AgAlS2 (P3m1), +1.5% biaxial strain in the (11-20) plane | DD-RSH-CAM | computed smallest direct gap 2.995 eV [experimental value: unstrained AgAlS2 (I-42d): band gap 3.13 eV (single crystal, room-temperature gap)]
CaMgSbI (R-3m) | HSE06+D3 | computed smallest direct gap 2.766 eV
Mg2CdZn2Te5 (I-4m2) | HSE06 | computed smallest direct gap 2.274 eV
Zn2STe (P3m1), -1.2% biaxial strain in the (11-20) plane | HSE06 | computed smallest direct gap 1.171 eV | E(ε) − E(0) 2.379 meV per atom | mean in-plane normal stress in the tension-positive convention -1.310 GPa
AsOBr (P4/nmm), using the SbOBr cell parameters | HSE06+D3(BJ) | computed smallest direct gap 1.890 eV
ZnAlPSe (R3m), +2.4% (0001) biaxial strain, out-of-plane dimension fixed | HSE06 | computed smallest direct gap 2.828 eV
NaBeSb (P6_3/mmc) | r2SCAN | computed smallest direct gap 1.927 eV
ScAuSe2 (R-3m) | HSE06 | computed smallest direct gap 2.470 eV
cubic antiperovskite Sr3SnO | HSE06 | computed smallest direct gap 0.182 eV
Sr2Ca2SbBiO (I4mm), +1% uniaxial strain along [001] | WC | computed smallest direct gap 0.874 eV
CsInS2 (R-3m) | r2SCAN | computed smallest direct gap 2.551 eV
RbBrF (I4/mmm) | DSH | computed smallest direct gap 6.006 eV
BeMg3TeS3 (R3m) | evGW0@r2SCAN | computed smallest direct gap 3.625 eV
Cs2SnHgBr6 (R-3), +3.6% (0001) biaxial strain, out-of-plane dimension fixed | GW (G0W0@HSE06) | computed smallest direct gap 2.353 eV
ordered AlP0.5As0.5 (C2/m) | HSE06 | computed smallest direct gap 1.110 eV
tin(IV) sulfide (P4_2/nmc) | DD-PBE0 | computed smallest direct gap 2.115 eV [experimental value: SnS2 (CdI2 type (C6), P-3m1): smallest direct gap 2.88 eV (direct transition, optical absorption)]
WO2Cl2 (Cmcm) | LDA | computed smallest direct gap 1.644 eV [experimental value: WO2Cl2 (Cc): band gap 2.8 eV (UV-vis diffuse reflectance)]
Pb2TeI2 (R-3m) | optB88-vdW | computed smallest direct gap 1.537 eV
BaAgSeF (P4/nmm), uniaxial [100] strain of +2% | M06-SX | computed smallest direct gap 2.338 eV
ScSbO4 (Cmmm), -1% biaxial strain in the (010) plane | r2SCAN0 | computed smallest direct gap 4.754 eV
RbLi2Sb (Amm2) | CAM-B3LYP | computed smallest direct gap 3.443 eV
BaSiF6 (Fm-3m) | LDA | computed smallest direct gap 6.968 eV
YAsV2O8 (I-4m2) | rev-vdW-DF2+U | computed smallest direct gap 2.932 eV
Mg2ZnN2 (I4/mmm), at 12 gigapascals | rev-vdW-DF2 | computed smallest direct gap 0.299 eV
ordered GaTe0.5Se0.5 (P-6m2), uniaxial [11-20] strain of -1.2% | vdW-DF2 (remark: doubtful: the k-points may have missed a band edge, or a crossing of bands) | computed smallest direct gap 0.353 eV [experimental value: GaTe0.5Se0.5 (alloy, monoclinic, C2/m): band gap 1.8 eV (nanostructure, photoluminescence)]
Ga3In2P4Sb (Cm), using the Ga3In2As4Sb cell parameters | HSE03 | computed smallest direct gap 0.559 eV
GaAl3N4 (P-4m2) | HSE06 | computed smallest direct gap 4.597 eV [experimental value: Al0.75Ga0.25N (alloy, wurtzite, P63mc): band gap 5.25 eV (film, 300 K, deep-UV photoluminescence)]
V2W2O11 (R-3m), on the lattice of Ta2W2O11 | DD-r2SCANH | computed smallest direct gap 1.938 eV
KInCl2 (R-3m) | r2SCAN | computed smallest direct gap 1.441 eV
CaScLiS3 (C2/m) | WC | computed smallest direct gap 1.440 eV
I8BrCl3 (P1), -0.75% biaxial strain in the (100) plane | HSE06+D3(BJ) | computed smallest direct gap 2.404 eV | E(ε) − E(0) 0.248 meV per atom | mean in-plane normal stress in the tension-positive convention -0.140 GPa
Rb2AgIrCl6 (P-3m1) | M06-HF (remark: doubtful: the step to a band edge, which was taken from another method's bands, may not hold here) | computed smallest direct gap 9.507 eV